Task: estimate the an optimally tuned hybrid (PBE-based) result for KBS2 [R-3c].
Answer: calculated energy difference ΔE_g between the smallest direct and fundamental band gaps using the optimally tuned (OT) hybrid 0.01 eV, tuned amount of Fock exchange in the short range 37.7 % and mean-square spread of the Wannier orbital chosen for optimal tuning 4.28 Å²

Task: estimate the r2SCAN+rVV10 result for the (010) face of orthorhombic Na3VO4 (trisodium orthovanadate) [Pmn21, no. 31] (atoms: as cut).
Answer: ionization potential (semilocal DFT) 5.26 eV and semi-local DFT electron affinity (EA) 0.79 eV

Task: estimate the DD-RSH-CAM with spin-orbit coupling result for monoclinic AgBiCl4 (silver bismuth chloride) [C2/c, no. 15].
Answer: calculated energy band gap 4.77 eV

Task: estimate the r2SCAN meta-GGA result for anti-Ruddlesden–Popper Ca4As2O [I4/mmm].
Answer: {001} Wulff area fraction 33.1 %

Task: estimate the GGA-PBEsol result for hexagonal LuSiB [P-6m2, no. 187].
Answer: magnetic moment 0.00 Bohr magnetons per atom

Task: estimate the a hybrid's calculation of manganese's light (HSE06 ΔSCF on r2SCAN+U's structure, scaled to measurement) result for trigonal LiZnInF6 (lithium zinc indium fluoride) [P321, no. 150].
Answer: emission energy E_em of Mn²⁺ 2.207 eV

Task: estimate the r2SCAN, against HSE06's band edges result for a S_i center in triclinic In4Sn3O12 (indium tin oxide) [P-1, no. 2].
Answer: distance of the deepest charge transition level from the closer band edge 1.21 eV

Task: estimate the r2SCAN+rVV10 result for the (112) face of tetragonal BiScO4 (bismuth scandium oxide) [I41md, no. 109].
Answer: E_surf 1.44 J/m²

Task: estimate the RPBE result for the D019 GaMn3(10-10) surface [P63/mmc, no. 194].
Answer: E_ads(H) from RPBE -0.37 eV, adsorption energy of OH calculated with the RPBE functional -0.28 eV and RPBE adsorption energy difference ΔE_H − ΔE_OH -0.09 eV

Task: estimate the r2SCAN meta-GGA result for the (100) surface of Ti3InN [Pm-3m] (remark: on the Ti2N side of (100), with the saddle 0.03 eV below the gas).
Answer: dissociative adsorption barrier of gas-phase NH3 (r2SCAN) 0.00 eV

Q: What does r2SCAN meta-GGA give for trigonal Zr36F (zirconium fluoride) [P-3m1, no. 164] (spin-restricted)?
A: The ΔH_f is -0.10 eV atom⁻¹.

Q: What does r2SCAN meta-GGA give for hexagonal Li-Pt compound LiPt [P-6m2, no. 187]?
A: The D_calc is 12.33 g/cc, the ΔE vs. competing phases is -71 meV per atom, the atomization energy per atom is 4.26 eV atom⁻¹ and the DOS at the Fermi level is 0.28 per eV per atom.

Q: What does G₀W₀@r2SCAN give for triclinic HgSrAs2O7 [P-1, no. 2]?
A: The calculated QP gap at the G0W0 level is 3.94 eV.

Q: What does HSE06 hybrid DFT give for SrLaTa2O3N3 [Pc]?
A: The calculated E_g (direct) is 2.10 eV and the calculated fundamental gap including spin–orbit effects is 2.04 eV.

Q: What does r2SCAN+rVV10, against HSE06's band edges give for a Cu_i center in rhombohedral ZrSnO3 (zirconium tin oxide) [R-3, no. 148]?
A: The donor ionization energy ΔE_D from the conduction band edge is 1.02 eV, the acceptor transition level relative to the valence band maximum is 1.93 eV and the distance of the deepest charge transition level from the closer band edge is 1.02 eV.

Task: estimate the DD-RSH-CAM with spin-orbit coupling result for tetragonal CdZnTe2 (cadmium zinc telluride) [I-42d, no. 122].
Answer: calculated excess of the smallest direct bandgap over the fundamental bandgap at the DD-RSH-CAM level 0.00 eV

Q: What does r2SCAN meta-GGA give for the (111) surface of Hf2Be2In [P4/mbm]?
A: The workfunction is 4.23 eV.

Task: estimate the r2SCAN+rVV10 result for chalcopyrite BeGeP2.
Answer: elongation of the Wulff shape 1.03, flatness of the Wulff construction 1, percentage of total facet area from the dominant form in the equilibrium morphology 29 %, average surface energy of the equilibrium crystal shape 1.34 J/m², formation energy ΔE_f for a 5 nm crystallite -0.161 eV atom⁻¹ and sphericity of the Wulff shape 0.96

Q: What does r2SCAN+rVV10 give for the (110) face of orthorhombic MgZn2S3 (magnesium zinc sulfide) [Cmc21, no. 36] (against: water)?
A: The ionization potential (semilocal DFT) is 6.48 eV and the semi-local DFT electron affinity (EA) is 3.24 eV.

Task: estimate the r2SCAN meta-GGA result for the (241) surface of TaNb15B16 [Cmm2].
Answer: E_surf 3.15 J/m²

Task: estimate the r2SCAN meta-GGA result for a V_O^0 center in trigonal Ag2InAlO4 (silver indium aluminum oxide) [P-3m1, no. 164] (O-rich conditions).
Answer: defect formation energy 3.36 eV

Q: What does r2SCAN meta-GGA give for tetragonal La-In-Sn compound La2In3Sn3 [P4mm, no. 99]?
A: The ΔH_f is -0.60 eV atom⁻¹.

Q: What does vdW-DF3-opt2 give for Sn4SbTe7 [P-3m1]?
A: The ΔH_f is -0.20 eV atom⁻¹.

Q: What does r2SCAN meta-GGA give for orthorhombic Zr-Re-Ga compound Zr31ReGa16 [Fmm2, no. 42]?
A: The mean atomic volume is 20.1 Å³/atom.